GGA-PBE predicts that marcasite iron disulfide (space group Pnnm) has a mean atomic volume of 13.6 Å^3/atom. Experimentally, it has a volume of 13.61 Å³/atom (diffraction).
r2SCAN+rVV10 gives RbNaNi2F6 (space group R32) a mean atomic volume of 12.5 Å^3/atom.
r²SCAN gives CuHgPS4 (space group I-4) a mean atomic volume of 22.0 Å^3/atom.
rev-vdW-DF2 gives rhombohedral zirconium nitride iodide (space group R-3m) a mean atomic volume of 21.0 Å^3/atom.
r²SCAN predicts that cubic Mg3Au (space group P2_13) has a mean atomic volume of 18.7 Å^3/atom. Measurements on Mg3Au (P-3c1) find a volume of 19.73 Å³/atom (diffraction).
r²SCAN gives tetragonal BaMn2Ni2As3 (space group P-4m2) a mean atomic volume of 19.2 Å^3/atom.
r2SCAN+D4 gives trigonal AlGe2I7 (space group P31m) a mean atomic volume of 48.8 Å^3/atom.
GGA-PBE predicts that triclinic ordered BiBr0.5Cl2.5 (space group P1) has a mean atomic volume of 39.2 Å^3/atom.
PBE+U predicts that tetragonal bismuth chromite (space group I-42d) has a mean atomic volume of 13.0 Å^3/atom. When BiCrO3 (C2/c) is measured, the volume is 11.77 Å³/atom (80 K, diffraction).
r²SCAN predicts that hexagonal Hf9Re4Be (space group P6_3/mmc) has a mean atomic volume of 19.1 Å^3/atom.
r2SCAN+U gives rhombohedral NaSrFeRhO6 (space group R3) a mean atomic volume of 11.5 Å^3/atom.
r2SCAN+rVV10 gives hexagonal KPo (space group P6_3/mmc) a mean atomic volume of 44.1 Å^3/atom.
r2SCAN+rVV10 predicts that tetragonal LiBePS4 (space group P-42c) has a mean atomic volume of 20.3 Å^3/atom.
r²SCAN predicts that tetragonal LaZn2Ga2 (space group P4/nmm) has a mean atomic volume of 19.5 Å^3/atom.
r²SCAN gives tetragonal EuCo2P2 (space group I4/mmm) a mean atomic volume of 15.4 Å^3/atom.
r²SCAN predicts that rhombohedral MnPtF6 (space group R-3) has a mean atomic volume of 13.2 Å^3/atom. Measurements on it find a volume of 13.30 Å³/atom (diffraction).
r2SCAN+U predicts that monoclinic Li3FeAl2O6 (space group C2/m) has a mean atomic volume of 8.4 Å^3/atom.
r2SCAN+U gives RbVF3 (space group Pm-3m) a mean atomic volume of 14.7 Å^3/atom. In the lab, RbVF3 (Pm-3m) shows a volume of 14.63 Å³/atom (diffraction).
GGA-PBE predicts that antiperovskite tetrairon nitride has a mean atomic volume of 10.9 Å^3/atom. When Fe4N (P-43m) is measured, the volume is 10.89 Å³/atom (diffraction).
r2SCAN+U predicts that cubic PbFe3Ti4O12 (space group Im-3) has a mean atomic volume of 10.7 Å^3/atom.
r²SCAN gives monoclinic Yb2GeS4 (space group P2_1/m) a mean atomic volume of 22.3 Å^3/atom.
r²SCAN gives BaSrNF (space group R3m) a mean atomic volume of 20.8 Å^3/atom.
r2SCAN+rVV10 predicts that hexagonal LiGaI3 (space group P6_3/mcm) has a mean atomic volume of 35.0 Å^3/atom. Experiment gives LiGaI3 (P21/m) a volume of 34.32 Å³/atom (diffraction).
r2SCAN+rVV10 gives Ba2LaN2 (space group P63/mmc) a mean atomic volume of 27.2 Å^3/atom.
r2SCAN+rVV10 gives KCuS (space group P4/nmm) a mean atomic volume of 19.8 Å^3/atom.
r2SCAN+rVV10 predicts that hexagonal TaSeS (space group P6_3mc) has a mean atomic volume of 20.9 Å^3/atom.
GGA-PBE gives hexagonal Cr3Co3GaAs2 (space group P-62m) a mean atomic volume of 13.1 Å^3/atom.
r²SCAN predicts that orthorhombic Mn5AlGe2B (space group Cmcm) has a mean atomic volume of 12.6 Å^3/atom.
r2SCAN+U predicts that tetragonal KU2O6 (space group I4/mmm) has a mean atomic volume of 16.8 Å^3/atom.
r²SCAN predicts that TiGeSb (space group Pnma) has a mean atomic volume of 19.0 Å^3/atom. Experimentally, TiGeSb (P4/nmm) has a volume of 18.76 Å³/atom (295 K, diffraction).
GGA-PBE gives monoclinic sulfuric acid (space group C2/c) a mean atomic volume of 14.0 Å^3/atom.
r²SCAN predicts that rhombohedral CsMg4Sn2 (space group R-3m) has a mean atomic volume of 31.1 Å^3/atom.